Calculated properties

Calculations on antifluorite lithium selenide with GW (G0W0 from PBE) yield a calculated lowest direct band-gap energy E_dir of 5.127 eV.
Calculations on rock-salt CdS [Fm-3m] with GGA-PBEsol (remark: without LO-TO splitting) yield an ω_max(Γ) of 143 cm^-1. Measurements on CdS (F-43m) find a highest zone-centre phonon of 246 cm⁻¹ (film, 4.1 nm, 100 K, in situ resonant Raman).
With PBE+D3(BJ), we obtain for wurtzite MgTe [P63mc] an electron effective mass of 0.18 mₑ.
With GGA-PBEsol, we obtain for hexagonal vanadium diboride (under uniaxial strain of -0.75% in the [11-20] direction) (remark: without LO-TO splitting) an ω_max(Γ) of 963 cm^-1.
Calculations on InAlP2 [R-3m] (on the lattice of InGaP2) with GGA-PBEsol yield a DOS near EF (about ±0.2 eV) of 0.483 states/eV per atom, an average vF of 5.739 10⁵ m/s, a Drude plasma energy ħω_p averaged over directions of 5.467 eV, an unscreened plasma energy in the basal plane of 5.109 eV, a Drude plasma frequency for light polarized along c of 6.120 eV and an orientation-averaged ρλ product of 11.84 10⁻¹⁶ Ω m².
Calculations on half-Heusler titanium cobalt antimonide (at a pressure of 4 GPa) with GGA-PBEsol yield a calculated lowest direct band-gap energy E_dir of 1.849 eV.
Calculations on HfTaN2 [P-3m1] with GGA-PBEsol (remark: doubtful) yield a basal-plane resistivity due to electron-phonon scattering at 300 K of 18.45 μΩ-cm, a c-axis ρe-ph at 300 K of 40.91 μΩ-cm, a λe-ph of 0.634 and an electron mean free path at 300 K of 5.417 nm.
Calculations on rock-salt strontium sulfide [Fm-3m] (at a pressure of 4 GPa) with GGA-PBEsol yield a calculated E_gap of 2.11 eV. When SrS (Fm-3m) at ambient pressure is measured, the band gap is 4.1 eV (298 K).
With GGA-PBEsol, we obtain for hexagonal tungsten carbide (under uniaxial strain of +2.4% in the [0001] direction) an intrinsic resistivity at 300 K of 11.5 μΩ-cm. Experiment gives unstrained WC (P-6m2) a resistivity of 20 μΩ cm (298 K).
Calculations on ZnSiN2 (zinc silicon nitride) [R3m] (-3% (0001) biaxial strain) with GGA-PBEsol yield a perpendicular strain ε⊥ along the (0001) normal of 1.608 %.
Calculations on TaRuN [P4/nmm] with PET-OMAD-S (machine-learned potential) yield a bulk elastic modulus of 302 GPa.
Calculations on MgO (magnesium oxide) ([001]–[110] shear strain: +3.38%) with r²SCAN+D4 yield an energy relative to the unstrained structure of 5.231 meV/atom and a shear stress τ of 5.426 GPa.
With GLLB-SC, we obtain for rock-salt calcium selenide [Fm-3m] (under uniaxial strain of +0.75% in the [001] direction) a calculated lowest direct band-gap energy E_dir of 4.883 eV. As measured, unstrained CaSe (NaCl type, Fm-3m) has a smallest direct gap of 4.9 eV (single crystal, 2 K, direct gap at X point).
With GGA-PBEsol, we obtain for GaBP2 [R3m] a cell parameter a of 3.508 Å, a c-axis length of 17.58 Å, a crystallographic density Dx of 3.788 g/cm³, an average nearest-neighbor distance ⟨dNN⟩ of 2.067 Å, a shortest Ga nearest-neighbour distance of 2.247 Å and a largest Ga–ligand distance in the first coordination shell of 2.333 Å.
With revPBE, we obtain for Ca2N (dicalcium nitride) [R-3m] (-0.75% (0001) biaxial strain) a cell volume per atom of 23.9 Å3/atom. Experiment gives unstrained Ca2N (R-3m) a volume of 24.02 Å³/atom (298 K, diffraction).
Calculations on MgZnO2 [P3m1] (+4.5% strain along the [0001] axis, no transverse cell relaxation) with LDA yield an electron effective mass of 0.24 mₑ.
With GGA-PBE, we obtain for cooperite (platinum(II) sulfide) a cell volume per atom of 19.0 Å3/atom. Experiment gives it a volume of 18.36 Å³/atom (diffraction).
With PET-MAD-S 1.6 (machine-learned potential), we obtain for TiWN [P3m1] a lowest optical-branch frequency at the BZ center (negative for an imaginary mode) of 108.6 cm^-1.
With GGA-PBEsol, we obtain for LiScS2 [R-3m] a calculated lowest direct band-gap energy E_dir of 2.371 eV.
With PET-OMat-S (machine-learned potential), we obtain for fluorite CdF2 [Fm-3m] (+1.6% biaxial strain in the (001) plane) an energy relative to the unstrained structure of 3.658 meV/atom and an average in-plane stress (tensile positive) of 2.669 GPa.
Calculations on shandite Rh3Sn2S2 [R-3m] with GGA-PBEsol yield a crystallographic density Dx of 8.347 g/cm³, an average nearest-neighbor distance ⟨dNN⟩ of 2.431 Å, a cell parameter a of 5.628 Å, a c-axis length of 13.28 Å and an average of the 2 shortest interatomic distances from the Rh site of 2.293 Å. Measurements on it find a density of 8.243 g/cm³ (trigonal, X-ray density) and a = 5.627, c = 13.307 Å (trigonal).
With PET-OMAD-S (machine-learned potential), we obtain for BN (boron nitride) [F-43m] (at a pressure of 8 GPa) a cell volume per atom of 5.7 Å3/atom. Experiment gives BN (F-43m) at ambient pressure a volume of 5.91 Å³/atom (diffraction).
With GGA-PBEsol, we obtain for cubic BaF2 [Fm-3m] a lowest optical-branch frequency at the BZ center (negative for an imaginary mode) of 182.1 cm^-1, an orientation-averaged phonon thermal conductivity at 300 K of 6.655 W/(m K) and a direction-averaged lattice contribution to the thermal conductivity at 300 K with every element isotopically pure of 6.671 W/(m K). Measurements on it find a thermal conductivity of 12 W/(m K).
With GGA-PBEsol, we obtain for CuAl2 (copper dialuminide) [P4/mmm] a crystallographic density Dx of 4.110 g/cm³, an average nearest-neighbor distance ⟨dNN⟩ of 2.489 Å, a cell parameter a of 4.081 Å, a c-axis length of 2.850 Å and an average of the 10 shortest interatomic distances from the Cu site of 2.561 Å. Experiment gives CuAl2 (θ, tetragonal, I4/mcm) a density of 4.34 g/cm³.
With revPBE, we obtain for cubic Na3SbSe4 [I-43m] (+1% biaxial strain in the (001) plane) an energy relative to the unstrained structure of 0.520 meV/atom and an average in-plane stress (tensile positive) of 0.275 GPa.
Calculations on LuCdGe [P63mc] with MACE-MPA-0 (machine-learned potential) (remark: doubtful: it relaxed to a cell whose proportions differ from the given one's by over 8%; without LO-TO splitting) yield an ω_max(Γ) of 198 cm^-1.
Calculations on CsSn [Cmcm] with optB88-vdW yield an E_f of -0.29 eV/atom.
With GW (G0W0 from PBEsol), we obtain for cubic boron arsenide a calculated E_gap of 1.76 eV. Experimentally, BAs (F-43m) has a band gap of 1.81 eV (cubic).
With r²SCAN, we obtain for TiHfC2 [P4/mmm] a bulk elastic modulus of 247 GPa.
With LDA, we obtain for rock-salt CdTe [Fm-3m] a DOS near EF (about ±0.2 eV) of 0.447 states/eV per atom, an average vF of 6.155 10⁵ m/s, a VRH shear modulus G of 25.19 GPa, a Young's modulus (Voigt–Reuss–Hill average) of 66.45 GPa, an energy relative to zinc blende of 110.3 meV/atom and a Voigt-Reuss-Hill Poisson ratio ν_VRH of 0.319. Measurements on CdTe (F-43m) find a shear modulus of 14 GPa (polycrystal, 298 K). Measurements on CdTe (zincblende, F-43m) find a Young's modulus of 37 GPa and a Poisson's ratio of 0.41.
Calculations on zinc-blende AlAs [F-43m] with GGA-PBEsol yield an orientation-averaged phonon thermal conductivity at 300 K of 72.88 W/(m K) and a direction-averaged lattice contribution to the thermal conductivity at 300 K with every element isotopically pure of 72.88 W/(m K). In the lab, it shows a thermal conductivity of 0.91 W/(cm K) (zincblende, 300 K).
Calculations on NiRhAl2 [P4/mmm] with GGA-PBE yield a DOS near EF (about ±0.2 eV) of 0.440 states/eV per atom, an average vF of 4.634 10⁵ m/s, a VRH shear modulus G of 77.27 GPa, a Young's modulus (Voigt–Reuss–Hill average) of 202.1 GPa, a C11 of 239.6 GPa and a C12 of 138.1 GPa.